First-principles data

MS0 predicts that a (100) slab of CaPtAl (P4/nmm) (8.4 Å film) (remark: doubtful: it includes the strain energy of another functional's geometry) has a surface energy of 1.12 J/m2.
hybrid DFT (HSE06) gives a Mn-on-Cu substitution (Mn_Cu) (site 1 of 2) in enargite-type Cu3PS4 (1 in 12) a computed widest band gap in the vicinity of the Fermi level of 1.224 eV, a computed electronic gap between occupied and empty levels of 0.482 eV, a net spin magnetic moment per cell of 4 Bohr magnetons and a largest atomic spin magnetic moment of 4.095 Bohr magnetons.
MACE-MPA-0 (machine-learned potential) gives a Bi-on-Te substitution (Bi_Te) in GaAlTeS (P3m1) (1 in 9) (remark: doubtful: it includes the strain energy of another functional's geometry) a ΔE_sub of 1.00 eV.
DFT (r2SCAN) gives a (100) slab of SrZn2Ge2 (P4/nmm) (6.5 Å film) a mean nearest-neighbour (NN) spacing of 2.696 Å, a slab thickness between the outermost nuclei of 4.688 Å and a separation of the closest pair of atoms of 2.472 Å.
DFT (r2SCAN) predicts that a Rh-on-vanadium substitution (Rh_V) in A15 V3Au (1 in 24) has a ΔE_sub of -0.56 eV.
r2SCAN+D3(BJ) gives Nb2Pt2S6TeSe (Cm) a volume of 20.2 Å^3/atom.
hybrid DFT (HSE06) gives α-HGaO2 a lattice parameter along the a axis of 9.785 Å, a b lattice parameter of 2.972 Å, a unit-cell parameter c of 4.529 Å, a volumetric mass density of 5.181 g/cm3, a mean nearest-neighbour (NN) spacing of 1.399 Å and a separation of the closest pair of atoms of 0.990 Å. As measured, HGaO2 (Pnma) has a = 9.782, b = 2.971, c = 4.519 Å (303 K, diffraction, on the paper's own axes) and a density of 5.2 g/cm³ (orthorhombic).
HISS predicts that Mg4Au3In (R-3m) has an average DOS within approximately ±0.2 eV of the Fermi level of 0.226 states/eV per atom.
r2SCAN+D3(BJ) predicts that a neutral Se monovacancy (V_Se) (site 5 of 7) in SnPt3SSe7 (P3m1) (48-atom cell) has an avg. 1NN radial relaxation around the defect (+ outward, − inward) of 0.047 Å and a maximum atomic displacement in the host lattice of 0.074 Å.
HISS predicts that Mg2Co3Ga (R-3m) has an average DOS within approximately ±0.4 eV of the Fermi level of 0.214 states/eV per atom, a spin polarization around the Fermi energy of 21.84 % and a largest atomic spin magnetic moment of 1.982 Bohr magnetons.
r2SCAN+rVV10 predicts that a (110) slab of MgCoAs (Pnma) (8.4 Å film) (remark: doubtful) has a total magnetic moment per atom of 0.27 μ_B/atom.
PET-MAD-S 1.6 (machine-learned potential) predicts that Ti2PtPdGa2 (P-6m2) has an arithmetic mean of the Voigt and Reuss shear moduli of 53.32 GPa, a Young's modulus (Voigt–Reuss–Hill average) of 142.9 GPa, a single-crystal elastic constant C11 of 269.8 GPa, a single-crystal elastic constant C12 of 132.0 GPa, a single-crystal elastic constant C13 of 95.75 GPa and a single-crystal elastic constant C33 of 187.9 GPa.
PET-OMat-S+D3(BJ) (machine-learned potential) gives a neutral S interstitial in HfZrS4 (C2/c) (36-atom cell, from the pure elements) an E_form of 1.07 eV.
DFT (r2SCAN) predicts that a (10-10) slab of In3P2As (P63mc) (3.6 Å film) has a conduction band minimum below the vacuum level of 3.45 eV.
hybrid DFT (HSE06) predicts that a (10-10) slab of YNiSn (P-62m) (6.2 Å film) (remark: doubtful: it includes the strain energy of another functional's geometry) has a surface energy of 1.46 J/m2.
SevenNet-l3i5 (machine-learned potential) gives BaCaAg2SeTeF2 (Imm2) an enthalpy of formation of -1.98 eV per atom.
DFT (r2SCAN) gives SrCaPd2Ag2 (Imm2) an average DOS within approximately ±0.4 eV of the Fermi level of 0.326 states/eV per atom, an arithmetic mean of the Voigt and Reuss shear moduli of 28.86 GPa, a Young's modulus (Voigt–Reuss–Hill average) of 76.88 GPa, a mixing energy relative to CaPdAg and SrPdAg in the Imma structure of 3.921 meV per atom, a ν_VRH of 0.332 and a longitudinal sound velocity v_l (polycrystalline) of 3.950 km s⁻¹.
DFT (LDA) predicts that a Pb-on-In substitution (Pb_In) in La3RuIn (R3c) (1 in 6) (remark: doubtful: it includes the strain energy of another functional's geometry) has a ΔE_sub of -0.38 eV.
r2SCAN+SOC predicts that a neutral Ga monovacancy (V_Ga) (4-fold site) in Ca3Ga4Al2 (C2/m) (27-atom cell) has an average DOS within approximately ±0.4 eV of the Fermi level of 0.349 states/eV per atom.
DFT-PBEsol predicts that a (100) slab of CaAgAsO4 (I-4) (8.4 Å film) has a conduction band minimum below the vacuum level of 3.89 eV.
SG4 gives Sn2Ge2TeSe3 (Cm) a volume of 24.6 Å^3/atom.
mBEEF predicts that a (001) slab of KLiCu2Cl4 (I222) (12.0 Å film) (remark: doubtful: it includes the strain energy of another functional's geometry) has a surface energy of 0.13 J/m2.
hybrid DFT (HSE06) predicts that a Si-on-Cd substitution (Si_Cd) in zinc-blende CdS (F-43m) (1 in 16) has a computed widest band gap in the vicinity of the Fermi level of 1.270 eV and a computed electronic gap between occupied and empty levels of 1.083 eV. Measurements on undoped CdS (sphalerite, F-43m) find a band gap of 2.42 eV (298 K).
DFT (LDA) gives a (100) slab of HfPtNiZn (I-4m2) (9.9 Å film) an average DOS within approximately ±0.2 eV of the Fermi level of 0.658 states/eV per atom.
DFT-PBEsol gives HfRhNiSn (F-43m) a B_0 of 184 GPa.
DFT (r2SCAN) gives a (111) slab of Cu3Au-type Pt3In (9.2 Å film) an average DOS within approximately ±0.2 eV of the Fermi level of 0.855 states/eV per atom.
PBEsol+SOC gives a (101) slab of UNiSb2 (P4/nmm) (7.7 Å film) a workfunction of 4.45 eV.
hybrid DFT (HSE06) gives a Mo-on-Rh substitution (Mo_Rh) in La2IrRhP2O2 (P-4m2) (1 in 4) a ΔE_sub of -0.67 eV.
TASK predicts that a neutral interstitial Cu atom (Cu_i) in AuAgF6 (P312) (24-atom cell) has a computed widest band gap in the vicinity of the Fermi level of 0.329 eV and a computed electronic gap between occupied and empty levels of 0.115 eV.
hybrid DFT (HSE06) predicts that Rb2CaZn2Se2S2 (Cm) has a B_0 of 27 GPa.
DFT (r2SCAN) gives a (10-10) slab of AuZn5 (P-62m) (4.1 Å film) a mean nearest-neighbour (NN) spacing of 2.559 Å, a slab thickness between the outermost nuclei of 2.644 Å and a separation of the closest pair of atoms of 2.556 Å.
r2SCAN+rVV10 gives a (100) slab of SrCuCrAs2 (I-4m2) (8.0 Å film) a total magnetic moment per atom of 0.60 μ_B/atom.